DFT results

NbAs (I4<sub>1</sub>md) was studied in MACE-MPA-0 (machine-learned potential), where its volume per atom equals 17 Å³/atom. As measured, it has a volume of 17.39 Å³/atom (diffraction).

Within MACE-MPA-0 (machine-learned potential), Sc<sub>2</sub>TaNbO<sub>8</sub> (Cmmm) (1 + 1 superlattice) is found to have a volume per atom of 12 Å³/atom.

Re2 S1 Se1 Te2 (P3m1) was studied in r²SCAN+rVV10, where its electronic DOS in a window of about ±0.4 eV centered on the Fermi energy equals 0.734 states/eV per atom.

Within PBE+D3(BJ), a nanosheet of WSSe (two layers, turned 180°, S over W) (remark: doubtful) is found to have an ionization potential of 4.3 eV.

Within r2SCAN, NiB (Pnma) is found to have an electronic DOS in a window of about ±0.4 eV centered on the Fermi energy of 0.378 states/eV per atom.

MgZnSn2Se4 (Pm) (1 + 1 superlattice) was studied in PBEsol, where its average distance from Zn to its 4 nearest neighbors equals 2.484 Å and its average distance from Mg to its 4 nearest neighbors equals 2.587 Å.

FeMnB<sub>2</sub> (Pmc2<sub>1</sub>) was studied in optB88-vdW, where its net spin moment equals 0.8 μ_B/atom. As measured, FeMnB2 (alloy, Pnma) has a saturation moment per atom of 0.6816 μB (magnetometry).

Within PBEsol, HfSSe (P3m1) is found to have a calculated band gap E<sub>g</sub> of 0.4 eV.

In<sub>2</sub>Al<sub>2</sub>P<sub>2</sub>BiSb (Pm) (3 + 3 superlattice) was studied in PBE, where its calculated density equals 4.909 g/cm³, its nearest-neighbor distance averaged over all atoms equals 2.600 Å, its length of lattice vector a equals 7.220 Å, its unit-cell edge length b equals 12.84 Å, its lattice constant c equals 7.402 Å and its conventional unit cell angle β equals 90.04 °.

Within rev-vdW-DF2, TaWSe<sub>2</sub>S<sub>2</sub> (P-6m2) (2 + 2 superlattice) is found to have a ΔH<sub>f</sub> of -0.9 eV/atom.

CsRbAu2Te2 (P2/m) (2 + 2 superlattice) was studied in PBEsol, where its ΔH<sub>f</sub> equals -0.6 eV/atom.

Hf2WMoSi4 (Pmm2) was studied in r2SCAN, where its electronic DOS in a window of about ±0.4 eV centered on the Fermi energy equals 0.422 states/eV per atom.

Within r2SCAN, Nb2W4IrPt (Pm) is found to have a ΔH<sub>f</sub> of -0.1 eV/atom.

Within PBE, Co2NiIrAl4 (P4/mmm) (superlattice with a 1 + 1 repeat) (remark: doubtful) is found to have a net spin moment of 0.0 μ_B/atom.

Zr2CN (P-6m2) was studied in LDA, where its electronic DOS in a window of about ±0.4 eV centered on the Fermi energy equals 0.266 states/eV per atom.

Within LDA, a sheet of WTe2 (two layers, turned 180°, Te over a hollow) is found to have a calculated smallest direct gap of 1.091 eV.

Within PBEsol, HfTiC<sub>2</sub> (P4/mmm) is found to have an electronic DOS in a window of about ±0.4 eV centered on the Fermi energy of 0.162 states/eV per atom.

A nanosheet of WS<sub>2</sub> (two layers, parallel, S over W) was studied in revPBE, where its calculated band gap E<sub>g</sub> equals 1.4 eV.

Within PET-OMat-S (machine-learned potential), HfScN<sub>2</sub> (P4/mmm) (3 + 3 superlattice) is found to have a volume per atom of 12 Å³/atom.

A nanosheet of InS (two layers, parallel, S over S) was studied in r2SCAN, where its electron affinity (EA) equals 4.5 eV.

Within PET-OMAD-S+D3(BJ) (machine-learned potential), a nanosheet of MoSe<sub>2</sub> (two layers, turned 180°, Se over Mo) is found to have an interlayer binding energy of the bilayer of 0.842 J/m^2.

Within PET-OMAD-S (machine-learned potential), ZrNbN<sub>2</sub> (P4/mmm) is found to have a volume per atom of 11 Å³/atom.

Within HSE06, Hg<sub>2</sub>MgZnSe<sub>2</sub>Te<sub>2</sub> (Pmm2) (2 + 2 superlattice) is found to have a calculated band gap E<sub>g</sub> of 0.8 eV.

Within PET-OMAD-S (machine-learned potential), PdIr (P-6m2) (3 + 3 superlattice) is found to have a volume per atom of 14 Å³/atom.